First-principles data

Sb3AsO4F4 (space group P1)
functional: TASK
theoretical smallest direct gap: 5.080 eV

AgAlS2 (space group R3m)
functional: WC
theoretical smallest direct gap: 1.698 eV
experiment: AgAlS2 (I-42d): band gap 3.13 eV (single crystal, room-temperature gap)

CdBa2H6 (space group Fm-3m)
functional: HSE06
theoretical smallest direct gap: 2.559 eV
hole mass (harmonic mean over directions): 0.371 m_e
shear modulus (Hill average): 25.69 GPa
Young's modulus (Hill average): 62.26 GPa
elastic constant C11: 71.33 GPa
elastic constant C12: 18.33 GPa

Sc3In2AlN6 (space group P-3m1)
functional: rev-vdW-DF2
theoretical smallest direct gap: 2.189 eV

Al2TeSe (space group R3m), at the lattice parameters of Ga2TeSe
functional: HSE06+D3(BJ)
theoretical smallest direct gap: 1.843 eV

Ba3Sc2S6 (space group I4/mmm), on the lattice of Ba3Lu2S6
functional: vdW-DF2
theoretical smallest direct gap: 1.312 eV

Sr2HfZrO6 (space group Pm)
functional: HSE06
theoretical smallest direct gap: 5.190 eV

ZnS (space group P63mc)
functional: HISS
theoretical smallest direct gap: 3.937 eV
experiment: ZnS (cubic, F-43m): band gap 3.68 eV (298 K)

Na3H2F (space group P-3m1)
functional: PBE0
theoretical smallest direct gap: 6.660 eV

Zn5S3SeTe (space group Imm2)
functional: LDA
theoretical smallest direct gap: 1.121 eV

HfSn3O8 (space group Immm), at the lattice parameters of Sn3GeO8
functional: HSE06
theoretical smallest direct gap: 4.371 eV

AuKSe2 (space group P4/mbm)
functional: WC
theoretical smallest direct gap: 1.103 eV

Cu2CdSiS2Te2 (space group C2)
functional: DD-r2SCANH
theoretical smallest direct gap: 1.729 eV

Pb4SrBaTe6 (space group C2/m)
functional: HISS+SOC
remark: doubtful: the step to a band edge, which was taken from another method's bands, may not hold here
theoretical smallest direct gap: 1.186 eV

HfCdF6 (space group Fm-3m)
functional: HSE06
theoretical smallest direct gap: 8.438 eV

WO3 (space group P4/nmm), +1.5% shear strain between [001] and [110]
functional: vdW-DF3-opt1
theoretical smallest direct gap: 0.572 eV
experiment: unstrained WO3 (P21/c): smallest direct gap 3.5 eV (direct optical gap, photoelectrochemical)